{"compound": "Ti3Al intermetallic", "space_group": "I4/mmm, #139", "method": "r²SCAN", "E_form [eV/atom]": -0.3, "experiment": "Ti3Al (P63/mmc): formation enthalpy = -96 kJ/mol"}